{"compound": "Sc₂InAl₃N₆", "space_group": "P-3m1", "system": "+1.6% biaxial strain in the (0001) plane", "method": "WC", "theoretical minimum direct energy gap [eV]": 1.991}
{"compound": "Ca₂AuP", "space_group": "R3m", "system": "on the lattice of Ba2AuP", "method": "rSCAN", "theoretical minimum direct energy gap [eV]": 1.638}
{"compound": "RbCdAlBr₆", "space_group": "P312", "method": "DD-RSH-CAM", "theoretical minimum direct energy gap [eV]": 6.276}
{"compound": "BaCa2SeO6", "space_group": "R-3", "system": "-2% biaxial strain in the (0001) plane", "method": "PBE0", "theoretical minimum direct energy gap [eV]": 5.892, "strain-induced change in total energy [meV atom⁻¹]": 9.098, "mean in-plane stress σ∥ (positive = tensile) [GPa]": -5.316}
{"compound": "Mg₃MoO₆", "space_group": "R3", "method": "hybrid DFT (HSE06)", "theoretical minimum direct energy gap [eV]": 4.020}
{"compound": "AgCuSc₂S₄", "space_group": "I-42m", "method": "hybrid DFT (HSE06)", "theoretical minimum direct energy gap [eV]": 2.536, "hole effective mass (harmonic mean over directions) [mₑ]": 1.272}
{"compound": "NaCl", "space_group": "Cmcm", "system": "on the lattice of InCl", "method": "rev-vdW-DF2", "theoretical minimum direct energy gap [eV]": 3.775, "lab value": "unstrained NaCl (rock-salt, Fm-3m): band gap 8.5 eV (approximate)"}
{"compound": "CO₂", "space_group": "P4₂/mnm", "system": "at 2 GPa", "method": "HSE06+D3", "theoretical minimum direct energy gap [eV]": 9.038}
{"compound": "CdZn₂S₂Se", "space_group": "Imm2", "method": "GLLB-SC", "theoretical minimum direct energy gap [eV]": 2.345}
{"compound": "CsRbCaBrI₃", "space_group": "Imm2", "system": "on the lattice of CsRbCaClI3", "method": "hybrid DFT (HSE06)", "theoretical minimum direct energy gap [eV]": 4.955}
{"compound": "cubic perovskite SrSiO₃", "system": "at 10 GPa", "method": "DD-r2SCANH", "theoretical minimum direct energy gap [eV]": 7.640}
{"compound": "bct Si", "space_group": "I4/mmm", "method": "DFT (r2SCAN)", "theoretical minimum direct energy gap [eV]": 0.593, "lab value": "Si (Fd-3m): smallest direct gap 3.4 eV (298 K, at Γ)"}
{"compound": "Sr₂AsCl", "space_group": "R-3m", "method": "r2SCAN+D3(BJ)", "theoretical minimum direct energy gap [eV]": 1.759}
{"compound": "Cs₂TlCl₃", "space_group": "Immm", "method": "RS-DDH", "theoretical minimum direct energy gap [eV]": 6.607}
{"compound": "Rb₂PdF₃Br", "space_group": "Amm2", "method": "DFT (PBEsol)", "theoretical minimum direct energy gap [eV]": 1.374}
{"compound": "PbHg₂MgTe₄", "space_group": "I-4", "system": "on the lattice of CdHg2MgTe4", "method": "hybrid DFT (HSE06)", "theoretical minimum direct energy gap [eV]": 1.986}
{"compound": "CaBiO₂I", "space_group": "I4mm", "method": "DD-r2SCANH", "theoretical minimum direct energy gap [eV]": 3.827}
{"compound": "Ba₂LaNbO₆", "space_group": "C2/m", "system": "+2% uniaxial strain along [010], other dimensions held", "method": "mTASK", "theoretical minimum direct energy gap [eV]": 4.496}
{"compound": "Sr2HgO2Cl2", "space_group": "C2/m", "system": "+1% biaxial strain in the (001) plane, other dimensions held", "method": "AM05", "theoretical minimum direct energy gap [eV]": 3.764}
{"compound": "SrZrN₂", "space_group": "R-3m", "system": "+1.2% biaxial strain in the (0001) plane", "method": "DFT (PBEsol)", "theoretical minimum direct energy gap [eV]": 0.675}
{"compound": "MgTe", "space_group": "R-3m", "system": "+2% uniaxial strain along [11-20]", "method": "DSH", "theoretical minimum direct energy gap [eV]": 3.602, "lab value": "unstrained MgTe (F-43m): band gap 3.6 eV"}
{"compound": "AgHgBiF6", "space_group": "P3", "method": "DFT (r2SCAN)", "theoretical minimum direct energy gap [eV]": 2.360}
{"compound": "two-layer pseudowollastonite (CaSiO₃)", "system": "+2.4% uniaxial strain along [001], other dimensions held", "method": "hybrid DFT (HSE06)", "theoretical minimum direct energy gap [eV]": 6.490}
{"compound": "MgYNO", "space_group": "P4/mmm", "method": "hybrid DFT (HSE06)", "theoretical minimum direct energy gap [eV]": 2.195}
{"compound": "Na₂CuAs", "space_group": "Cmcm", "system": "+2% uniaxial strain along [001]", "method": "hybrid DFT (HSE06)", "theoretical minimum direct energy gap [eV]": 1.317, "strain-induced change in total energy [meV atom⁻¹]": 1.144, "tension-positive uniaxial stress [GPa]": 0.844}
{"compound": "RbC₂N₂Br", "space_group": "C2/m", "system": "-0.75% biaxial strain in the (001) plane", "method": "GW (G₀W₀@HSE06)", "theoretical minimum direct energy gap [eV]": 8.776}
{"compound": "InAl3P2As2", "space_group": "R3m", "system": "at 6 GPa", "method": "hybrid DFT (HSE06)", "theoretical minimum direct energy gap [eV]": 2.807}
{"compound": "Ga₃B₄P₇", "space_group": "I-4m2", "system": "at 3 GPa", "method": "hybrid DFT (HSE06)", "theoretical minimum direct energy gap [eV]": 1.048}
{"compound": "SrGeF6", "space_group": "R-3m", "method": "hybrid DFT (HSE06)", "theoretical minimum direct energy gap [eV]": 8.326}
{"compound": "Ga₂AlSb₃", "space_group": "I-4m2", "method": "hybrid DFT (HSE06)", "theoretical minimum direct energy gap [eV]": 1.079}
{"compound": "SrMgF4", "space_group": "I41/a", "method": "hybrid DFT (HSE06)", "theoretical minimum direct energy gap [eV]": 8.996}
{"compound": "KNa₂Au₃SbP", "space_group": "R3m", "method": "DFT (r2SCAN)", "theoretical minimum direct energy gap [eV]": 0.654}